Computed values

In the lab, unstrained SnO (P4/nmm) shows a smallest direct gap of 2.27 eV. At the HSE06 hybrid DFT level, tin oxide (SnO) (I4/m) (under biaxial strain of +2.4% in the (100) plane, other dimensions fixed) shows a calculated smallest direct gap of 2.148 eV. According to PET-MAD-S 1.6 (machine-learned potential), PbHgSe2 (P3m1) has a volume of 30.2 Å³ per atom. At the SOGGA11 level, PtNb2S4Se2 (C2/m) (-2.4% biaxial strain in the (010) plane) shows a density of states within about 0.2 eV of the Fermi level of 0.171 states/eV per atom. According to DFT-LDA, C2H4O2SSe (Pc) has a calculated band gap of 2.96 eV. At the DFT (PBEsol) level, yttrium indium carbide (YIn3C3) (P63/mmc) shows a calculated band gap of 0.42 eV. At the rev-vdW-DF2 level, C4Cl3CoO4Pb (R3) shows a volume of 20.4 Å³ per atom. At the LDA (VWN) level, YSeCl (Pmmn) shows a calculated band gap of 2.11 eV. At the rMS-RPBEl level, rhombohedral double perovskite BiBa2SbO6 shows a hole mass (harmonic mean over directions) of 0.785 m_e. At the rigid-ion Morse (force field) level, barium titanium oxide (Ba3Ti2O7) (Imm2) (remark: doubtful) shows a bulk modulus of 121 GPa. According to MACE-MPA-0 (machine-learned potential), Hf3GeSn2 (P3m1) has a formation energy of 0.37 eV per atom. Measurements on CuAl2 (I4/mcm) find a volume of 14.96 Å³/atom (diffraction). At the MS-B86bl level, CuAl2 (I4/mmm) shows a volume of 14.5 Å³ per atom. According to r2SCAN meta-GGA, cesium copper zinc selenide (CsCuZnSe2) (Cmme) has an electron effective mass of 0.41 electron masses. According to RPA@r²SCAN, magnesium tin hydride (MgSnH6) (R-3) has a formation energy of 0.19 eV per atom. At the HSE06 hybrid DFT level, sodium gallium iodide (Na4GaI5) (C2/m) shows a calculated smallest direct gap of 4.026 eV. According to r2SCAN meta-GGA, zirconium nickel germanide (ZrNi3Ge2) (P63/mmc) has a density of 8.294 g/cm³, a mean distance to the nearest neighbour of 2.431 Å, a lattice constant a of 3.959 Å, a lattice constant c of 12.17 Å and a mean distance from the Zr site to its 14 nearest neighbours of 2.938 Å. At the DD-PBE0 level, Li4SiGeS6 (P1) shows a calculated band gap of 4.27 eV.